Q: What does DFT-PBE give for ordered Ta1.5Nb0.5O5 in Pm, no. 6 ((001) plane strained biaxially by +1%)?
A: The calculated lowest direct bandgap is 2.866 eV.

Task: estimate the HSE06@PBE result for a nanosheet of CdSeMoO6 (under an in-plane biaxial strain of +1.5%).
Answer: calculated lowest direct bandgap 5.056 eV

Task: estimate the RPBE result for a nanosheet of As2SeS2.
Answer: calculated lowest direct bandgap 2.240 eV

Q: What does DFT-PBE give for ordered Cd0.5Hg0.5S in R3m, no. 160?
A: The calculated lowest direct bandgap is 0.433 eV.

Task: estimate the revPBE result for Mg3O2S in P-3m1, no. 164.
Answer: calculated lowest direct bandgap 0.600 eV

Q: What does HSE06@PBE give for MgZn2O3 in P3m1, no. 156 (+3% (10-10) biaxial strain, out-of-plane dimension fixed)?
A: The calculated lowest direct bandgap is 2.772 eV.
In experiments on MgZn2O3 (alloy, P63mc), the band gap is 3.99 eV (film, optical transmission).

Q: What does r2SCAN+D4 give for sulphur in P3_121, no. 152 ((11-20) plane strained biaxially by +2.4%)?
A: The calculated lowest direct bandgap is 2.143 eV.

Q: What does GFN1-xTB (tight binding) give for WMoS2Se2 in P-6m2, no. 187 ((0001) plane strained biaxially by -1.2%) (remark: doubtful: it relaxed to a cell whose proportions differ from the given one's by over 8%)?
A: The calculated lowest direct bandgap is 1.607 eV.
Experimentally, WMoS2Se2 (alloy, P63/mmc) has an optical gap of 1.74 eV (nanostructure, UV-Vis absorbance).

Task: estimate the HSE06@PBE result for Na2MgSi2O6 in R-3, no. 148.
Answer: calculated lowest direct bandgap 5.398 eV

Q: What does HSE06@PBE give for lanthanum oxychloride in P4/nmm, no. 129?
A: The calculated lowest direct bandgap is 6.186 eV.

Task: estimate the GW (G₀W₀@PBE) result for W2Mo2S5Se3 in Cm, no. 8.
Answer: calculated lowest direct bandgap 1.663 eV

Task: estimate the DFT-PBEsol result for ordered Sc0.5In0.5N in C2/m, no. 12 ((001) plane strained biaxially by -0.8%).
Answer: calculated lowest direct bandgap 1.226 eV

Q: What does GW (G₀W₀@PBE) give for InAlAsSb in Pmm2, no. 25 ((100) plane strained biaxially by -0.75%)?
A: The calculated lowest direct bandgap is 0.541 eV.

Q: What does DFT (LDA) give for Sn2Pb2SeTe3 in Pm, no. 6?
A: The calculated lowest direct bandgap is 0.473 eV.

Task: estimate the DFT (r2SCAN) result for Ba2TiPbO6 in P4/mmm, no. 123.
Answer: calculated lowest direct bandgap 0.664 eV

Task: estimate the hybrid DFT (HSE06) result for defect pyrochlore silver tantalate.
Answer: calculated lowest direct bandgap 3.175 eV

Q: What does DFT (r2SCAN) give for BaSc2B2O7 in R32, no. 155?
A: The calculated lowest direct bandgap is 4.639 eV.

Task: estimate the GLLB-SC result for a nanosheet of SnPtSe2S2 (under an in-plane biaxial strain of +1.5%).
Answer: calculated lowest direct bandgap 1.828 eV

Task: estimate the HSE06@PBE result for SiO2 in C2.
Answer: calculated lowest direct bandgap 7.488 eV
In the lab, SiO2 (P42/mnm) shows an optical gap of 8.75 eV (single crystal, 290 K, optical absorption threshold).

Q: What does DFT-PBE give for LuGaO3 in C2/m, no. 12?
A: The calculated lowest direct bandgap is 2.947 eV.

Q: What does GW (G₀W₀@PBE) give for tungsten dioxide in P6_3/mmc, no. 194?
A: The calculated lowest direct bandgap is 2.232 eV.

Q: What does hybrid DFT (HSE06) give for Ga2NAs in P-4m2?
A: The calculated lowest direct bandgap is 0.338 eV.

Q: What does HSE06@PBE give for HfGeSi2O8 in Imm2, no. 44 ((001) plane strained biaxially by +1%)?
A: The calculated lowest direct bandgap is 4.515 eV.

Task: estimate the DFT-PBE result for YSi2TaO8 in I-4, no. 82.
Answer: calculated lowest direct bandgap 3.441 eV

Task: estimate the hybrid DFT (HSE06) result for Ga2ScInO6 in R3, no. 146 ((0001) plane strained biaxially by -1%).
Answer: calculated lowest direct bandgap 4.690 eV

Task: estimate the GW (G₀W₀@PBE) result for ordered MgSe0.25Te0.75 in P3m1, no. 156.
Answer: calculated lowest direct bandgap 3.153 eV

Task: estimate the PBEsol0 result for YScGaN3 in P3m1 (+1.5% biaxial strain in the (0001) plane).
Answer: calculated lowest direct bandgap 3.738 eV

Q: What does GW (G₀W₀@PBE) give for delafossite copper indium oxide in R-3m, no. 166 (uniaxial [0001] strain of -3%)?
A: The calculated lowest direct bandgap is 1.776 eV.

Q: What does GW (G₀W₀@PBE) give for As2Te2Se in R3m?
A: The calculated lowest direct bandgap is 0.274 eV.

Task: estimate the DFT (LDA) result for WMoO6 in I4/mmm (-0.75% biaxial strain in the (100) plane) (remark: doubtful: the gap is so narrow that the bands may be crossed or inverted).
Answer: calculated lowest direct bandgap 0.062 eV

Task: estimate the B3PW91 result for 2H-aluminum nitride.
Answer: calculated lowest direct bandgap 5.906 eV
When AlN (P63mc) is measured, the band gap is 6.2 eV (wurtzite, 298 K).

Q: What does hybrid DFT (HSE06) give for ordered K0.5Li0.5Te in P6_3/mmc, no. 194?
A: The calculated lowest direct bandgap is 0.751 eV.